First-principles data

We ran DFT (PBEsol) on trigonal gallium aluminum nitride GaAl2N3 (space group P3m1, no. 156) ((0001) plane strained biaxially by -2%) and found that its a-axis lattice constant is 3.063 Å, its c-axis lattice parameter is 7.718 Å, its D_calc is 4.389 g/cc, its mean NN distance is 1.885 Å, its smallest first-neighbour distance of aluminum is 1.878 Å and its first-shell Al bond distance (max.) is 1.892 Å. We ran DFT (PBEsol) on tetragonal intermetallic TaIrCo2 (space group P4/mmm, no. 123) and found that its a-axis lattice constant is 3.723 Å, its c-axis lattice parameter is 3.663 Å, its D_calc is 16.06 g/cc and its mean NN distance is 2.611 Å. We ran DFT (PBEsol) on B11 ZrAg (space group P4/nmm, no. 129) (under 6 GPa pressure) and found that its a-axis lattice constant is 3.398 Å, its c-axis lattice parameter is 6.421 Å, its D_calc is 8.921 g/cc, its mean NN distance is 2.836 Å, its smallest first-neighbour distance of zirconium is 2.863 Å and its first-shell Zr bond distance (max.) is 3.407 Å. In experiments on ZrAg (P4/nmm) at ambient pressure, a = 3.468, c = 6.603 Å (diffraction). When calcite-type CdCO3 (uniaxially strained by +0.75% along [0001]) is calculated with DFT (PBEsol), the a-axis lattice constant is 4.941 Å, the c-axis lattice parameter is 16.34 Å, the D_calc is 4.972 g/cc, the mean NN distance is 1.493 Å, the smallest first-neighbour distance of cadmium is 2.298 Å and the first-shell Cd bond distance (max.) is 2.298 Å. Measurements on unstrained CdCO3 (R-3c) find a = 4.92, c = 16.295 Å (powder XRD) and a density of 4.96 g/cm³. When zinc-blende BP (space group F-43m) is calculated with DFT (PBEsol), the a-axis lattice constant is 4.523 Å, the D_calc is 3.000 g/cc, the mean NN distance is 1.958 Å, the smallest first-neighbour distance of boron is 1.958 Å and the first-shell B bond distance (max.) is 1.958 Å. As measured, BP (F-43m) has a = 4.538 Å (zincblende, 298 K) and a density of 2.97 g/cm³ (cubic). When B2 AuZn (space group Pm-3m) (-0.5% uniaxial strain along [111]) is calculated with DFT (PBEsol), the a-axis lattice constant is 3.126 Å, the D_calc is 14.26 g/cc, the mean NN distance is 2.696 Å, the smallest first-neighbour distance of gold is 2.696 Å, the first-shell Au bond distance (max.) is 2.712 Å and the average strain perpendicular to the loading direction is 0.153 %. Experimentally, unstrained AuZn (CsCl type (B2), Pm-3m) has a = 3.152 Å. When MoP (space group P-6m2) (at 16 GPa) is calculated with DFT (PBEsol), the a-axis lattice constant is 3.131 Å, the c-axis lattice parameter is 3.134 Å, the D_calc is 7.921 g/cc, the mean NN distance is 2.392 Å, the smallest first-neighbour distance of molybdenum is 2.392 Å and the first-shell Mo bond distance (max.) is 2.392 Å. In the lab, MoP (WC type, P-6m2) at ambient pressure shows a = 3.223, c = 3.191 Å. In the lab, MoP (hexagonal, P-6m2) at ambient pressure shows a density of 7.34 g/cm³ (298 K). When C15 ZrMo2 (space group Fd-3m, no. 227) (under 5 GPa pressure) is calculated with DFT (PBEsol), the a-axis lattice constant is 7.472 Å, the D_calc is 9.017 g/cc, the mean NN distance is 2.794 Å, the smallest first-neighbour distance of molybdenum is 2.642 Å, the first-shell Mo bond distance (max.) is 2.642 Å and the ΔV/V is -2.309 %. Experiment gives ZrMo2 (C15 Laves, Fd-3m) at ambient pressure a density of 8605 kg/m³, or 8.605 g/cm³ (polycrystal, theoretical density from lattice constant, XRD). Experiment gives ZrMo2 (MgCu2 type, Fd-3m) at ambient pressure a = 7.581 Å. We ran DFT (PBEsol) on trigonal Al2PSb (space group P3m1, no. 156) and found that its a-axis lattice constant is 4.095 Å, its c-axis lattice parameter is 6.773 Å, its D_calc is 3.490 g/cc, its mean NN distance is 2.452 Å, its smallest first-neighbour distance of aluminum is 2.379 Å and its first-shell Al bond distance (max.) is 2.664 Å. We ran DFT (PBEsol) on α-Sc and found that its a-axis lattice constant is 3.277 Å, its c-axis lattice parameter is 5.082 Å, its D_calc is 3.159 g/cc and its mean NN distance is 3.168 Å. When it is measured, a = 3.308, c = 5.268 Å (alpha, hcp, 298 K) and the density is 2.99 g/cm³ (hexagonal, 298 K). When tetragonal strontium zinc nitride Sr2ZnN2 (space group I4/mmm, no. 139) (under 5 GPa pressure) is calculated with DFT (PBEsol), the a-axis lattice constant is 3.740 Å, the c-axis lattice parameter is 12.52 Å, the D_calc is 5.095 g/cc, the mean NN distance is 2.078 Å, the smallest first-neighbour distance of strontium is 2.486 Å and the first-shell Sr bond distance (max.) is 2.649 Å. When Sr2ZnN2 (I4/mmm) at ambient pressure is measured, a = 3.857, c = 12.935 Å (diffraction). When KI (space group Fm-3m) is calculated with DFT (PBEsol), the a-axis lattice constant is 7.015 Å, the D_calc is 3.195 g/cc, the mean NN distance is 3.507 Å and the average nearest-neighbor distance around K (CN = 6) is 3.507 Å. In experiments on KI (Fm-3m), a = 7.066 Å (fcc, 298 K) and the density is 3.13 g/cm³ (theoretical density). We ran r2SCAN meta-GGA on rhombohedral magnesium zinc oxide MgZnO2 (space group R3m, no. 160) and found that its a-axis lattice constant is 3.229 Å, its c-axis lattice parameter is 15.72 Å, its D_calc is 4.271 g/cc and its mean NN distance is 1.967 Å. When hexagonal tin germanide SnGe (space group P6_3mc, no. 186) is calculated with r2SCAN meta-GGA, the a-axis lattice constant is 4.318 Å, the c-axis lattice parameter is 7.121 Å, the D_calc is 5.526 g/cc and the mean NN distance is 2.649 Å. We ran DFT (PBEsol) on cubic vanadium iron antimonide VFeSb (space group F-43m, no. 216) (under 2 GPa pressure) and found that its a-axis lattice constant is 5.701 Å, its D_calc is 8.191 g/cc, its mean NN distance is 2.469 Å, its smallest first-neighbour distance of iron is 2.469 Å, its first-shell Fe bond distance (max.) is 2.469 Å and its ΔV/V is -1.086 %. Experimentally, VFeSb (half-Heusler, F-43m) at ambient pressure has a = 5.83 Å. When orthorhombic intermetallic TaNbMo2 (space group Cmm2, no. 35) is calculated with DFT (PBEsol), the a-axis lattice constant is 3.186 Å, the lattice constant b is 4.577 Å, the c-axis lattice parameter is 8.972 Å, the D_calc is 11.82 g/cc and the mean NN distance is 2.701 Å. We ran DFT (PBEsol) on trigonal Al2BAs3 (space group P3m1, no. 156) and found that its a-axis lattice constant is 3.802 Å, its c-axis lattice parameter is 9.508 Å, its D_calc is 4.040 g/cc, its mean NN distance is 2.267 Å, its smallest first-neighbour distance of aluminum is 2.390 Å and its first-shell Al bond distance (max.) is 2.467 Å. We ran DFT (PBEsol) on the indium arsenide InAs (under 3 GPa pressure) and found that its a-axis lattice constant is 5.992 Å, its D_calc is 5.858 g/cc, its mean NN distance is 2.595 Å, its smallest first-neighbour distance of arsenic is 2.595 Å, its first-shell As bond distance (max.) is 2.595 Å and its ΔV/V is -4.662 %. Experimentally, InAs (F-43m) at ambient pressure has a density of 5.66 g/cm³ (300 K). Experimentally, InAs (cubic, F-43m) at ambient pressure has a = 6.058 Å. When AlBNAs (space group R3m) (at 2 GPa) is calculated with DFT (PBEsol), the a-axis lattice constant is 3.238 Å, the c-axis lattice parameter is 16.19 Å, the D_calc is 4.295 g/cc, the mean NN distance is 1.785 Å, the smallest first-neighbour distance of aluminum is 1.947 Å and the first-shell Al bond distance (max.) is 1.947 Å. We ran DFT (PBEsol) on orthorhombic lithium carbide LiC (space group Immm, no. 71) ((001) plane strained biaxially by +0.8%) and found that its a-axis lattice constant is 3.601 Å, its lattice constant b is 4.844 Å, its c-axis lattice parameter is 5.289 Å, its D_calc is 1.365 g/cc, its mean NN distance is 1.726 Å and its smallest first-neighbour distance of carbon is 1.260 Å. As measured, LiC (Immm) has a = 3.656, b = 4.834, c = 5.442 Å (single crystal, powder X-ray diffraction, on the paper's own axes). As measured, unstrained LiC (orthorhombic, Immm) has a density of 1.3 g/cm³. We ran rev-vdW-DF2 on rhombohedral Ge2STe (space group R3m, no. 160) ((0001) plane strained biaxially by +0.75%) and found that its a-axis lattice constant is 4.042 Å, its c-axis lattice parameter is 20.33 Å, its D_calc is 5.280 g/cc, its mean NN distance is 2.719 Å, its smallest first-neighbour distance of sulfur is 2.616 Å and its first-shell S bond distance (max.) is 2.616 Å. When pyrite FeS2 (space group Pa-3, no. 205) is calculated with DFT (PBEsol), the a-axis lattice constant is 5.328 Å, the D_calc is 5.268 g/cc, the mean NN distance is 2.191 Å, the smallest first-neighbour distance of iron is 2.221 Å and the first-shell Fe bond distance (max.) is 2.221 Å. Experiment gives it a = 5.42 Å (C2 (pyrite type), diffraction) and a density of 5 g/cm³ (298 K). We ran r2SCAN meta-GGA on tiemannite (HgSe) (under 2 GPa pressure) and found that its a-axis lattice constant is 6.118 Å, its D_calc is 8.109 g/cc, its mean NN distance is 2.649 Å, its smallest first-neighbour distance of mercury is 2.649 Å, its first-shell Hg bond distance (max.) is 2.649 Å and its ΔV/V is -3.590 %. Experiment gives HgSe (F-43m) at ambient pressure a density of 8.25 g/cm³ (300 K). Experiment gives HgSe (zincblende, F-43m) at ambient pressure a = 6.085 Å (300 K). We ran DFT (PBEsol) on rhombohedral calcium nitride Ca2N (space group R-3m, no. 166) ((0001) plane strained biaxially by -1.5%) and found that its a-axis lattice constant is 3.504 Å, its c-axis lattice parameter is 19.09 Å, its D_calc is 2.311 g/cc, its mean NN distance is 2.381 Å, its smallest first-neighbour distance of calcium is 2.381 Å and its first-shell Ca bond distance (max.) is 2.381 Å. As measured, unstrained Ca2N (R-3m) has a = 3.624, c = 19.1 Å (powder diffraction).